compound, symmetry, case, theory, volume [Å³ per atom], experimental value
Ni, Fm-3m, -, LAK, 11.2, volume 10.94 Å³/atom (diffraction)
InGa3Sb2As2, Amm2, -, PET-OMat-S (machine-learned potential), 28.4, -
intermetallic Co9PtNi2, P4/mmm, -, PET-OMat-S (machine-learned potential), 11.3, -
hexagonal lanthanum oxysulphide, -, -, PET-OMat-S (machine-learned potential), 19.9, volume 19.70 Å³/atom (diffraction)
cobalt nickel silicide (Co4NiSi10), I4/m, -, PET-OMat-S (machine-learned potential), 12.8, -
aluminium oxide, R3m, -, DFT (LDA), 8.8, Al2O3 (R-3c): volume 8.50 Å³/atom (diffraction)
rutile titanium(IV) oxide, -, at 3 GPa, PET-OMat-S (machine-learned potential), 10.5, TiO2 (P42/mnm) at ambient pressure: volume 10.38 Å³/atom (diffraction)
intermetallic Ag5NiSn2, Pmm2, at 3 GPa, DFT (LDA), 16.2, -